Cu3Mo2O10H2 in P21/c, #14 was studied in r²SCAN+U, where its cell volume per atom equals 12 Å^3/atom. In the lab, it shows a volume of 12.34 Å³/atom (diffraction).

Mg2Sn3O8 in P63mc was studied in r²SCAN, where its conduction-band effective mass equals 0.31 m₀.

Ca2LaRuC4 (calcium lanthanum ruthenium carbide) in C2/m, #12 was studied in r²SCAN, where its V_zz(Ca) equals -2.40 ×10²¹ V/m², its electric field gradient asymmetry η at the calcium nucleus equals 0.48, its magnitude of the Ca quadrupole coupling constant equals 2.36 MHz, its position of the highest-frequency peak in the calcium NQR spectrum equals 0.494 MHz, its V_zz(La) equals 25.4 ×10²¹ V/m² and its electric field gradient asymmetry η at the lanthanum nucleus equals 0.62.

CaGa2Te4 in Cccm was studied in r²SCAN+rVV10, where its B/G equals 1.74, its longitudinal wave speed c_L equals 3.23 km s⁻¹, its transverse sound velocity equals 1.84 km s⁻¹, its v_m equals 2.05 km s⁻¹, its Debye temperature equals 194 K and its minimum lattice thermal conductivity equals 0.39 W/m-K.